First-principles data

We ran PET-MAD-S 1.6 (machine-learned potential) on Ca2AgGa [Amm2, #38] and found that its volume is 27 Å3/atom.
We ran DFT-LDA on HfTiO4 [I-4m2] and found that its volume is 12 Å3/atom.
When WMo3N4 [P-3m1, #164] (+2% (0001) biaxial strain) is calculated with PET-OMAD-S (machine-learned potential), the volume is 10 Å3/atom.
We ran GGA-PBEsol on LaRu4P12 [Im-3, #204] (-1% (001) biaxial strain) and found that its volume is 15 Å3/atom.
When MgZn2O3 [Imm2, #44] (-1.6% (001) biaxial strain) is calculated with DFT-LDA, the volume is 11 Å3/atom.
Experimentally, unstrained Mg (P63/mmc) has a volume of 23.79 Å³/atom (diffraction). We ran EAM (force field) on hcp magnesium ([11-20] axis strained uniaxially by +0.75%) and found that its volume is 23 Å3/atom.
We ran r²SCAN on B3PAs2 [Imm2, #44] (+1.6% (100) biaxial strain) and found that its volume is 13 Å3/atom.
When Li2HN [R3m, #160] is calculated with PBE+D3(BJ), the volume is 8 Å3/atom.
We ran DFT-LDA on TaNbC2 [P-6m2, #187] (-2.4% (0001) biaxial strain) and found that its volume is 11 Å3/atom.
We ran SevenNet-l3i5 (machine-learned potential) on Hg2Zn5S6Te [R3m, #160] (+2% (0001) biaxial strain) and found that its volume is 24 Å3/atom.
When Pb3Hf2SnO9 [P4/mmm, #123] (under an applied pressure of 3 GPa) is calculated with r²SCAN, the volume is 14 Å3/atom.
When MgGeO3 (R-3) is measured, the volume is 9.67 Å³/atom (diffraction). We ran PBE+D3(BJ) on ilmenite-type magnesium metagermanate [R-3, #148] and found that its volume is 10 Å3/atom.
We ran PBE+D3(BJ) on Hf5S6Se4 [Cm, #8] and found that its volume is 23 Å3/atom.
When CdZnW2O8 [P2] is calculated with GGA-PBE, the volume is 12 Å3/atom.
When Cu4CdCaSn2S8 [P-42m, #111] is calculated with PET-OMat-S (machine-learned potential), the volume is 22 Å3/atom.
When LiSbTe2 [Pnnm, #58] is calculated with DFT-LDA, the volume is 28 Å3/atom.
We ran GGA-PBE on CsLaNF [R3m, #160] ([11-20] axis strained uniaxially by -3%) and found that its volume is 23 Å3/atom.
We ran GGA-PBEsol on LuFe6Ge3Si3 [P-6m2, #187] (nonmagnetic calculation) and found that its volume is 13 Å3/atom.
When TaGeSi [I4mm, #107] ([110] axis strained uniaxially by +1%) is calculated with r²SCAN, the volume is 15 Å3/atom.
Experiment gives unstrained CdSe (P63mc) a volume of 28.05 Å³/atom (diffraction). When zinc-blende cadmium selenide ([001] axis strained uniaxially by -3%) is calculated with GGA-PBE, the volume is 30 Å3/atom.
When Ta3SbO10 [P4mm, #99] (under an applied pressure of 3 GPa) is calculated with PET-MAD-S 1.6 (machine-learned potential), the volume is 18 Å3/atom.
In experiments on TiTe (P63/mmc), the volume is 20.34 Å³/atom (diffraction). When TiTe [Fm-3m] is calculated with SevenNet-0 (machine-learned potential) (remark: not the ground state), the volume is 22 Å3/atom.
In the lab, NbN (Fm-3m) shows a volume of 10.50 Å³/atom (diffraction). When niobium nitride [Fm-3m, #225] is calculated with r²SCAN, the volume is 11 Å3/atom.
In experiments on unstrained BaO2 (I4/mmm), the volume is 16.52 Å³/atom (diffraction). We ran vdW-DF-cx on tetragonal barium peroxide [I4/mmm, #139] (-1% (110) biaxial strain) and found that its volume is 16 Å3/atom.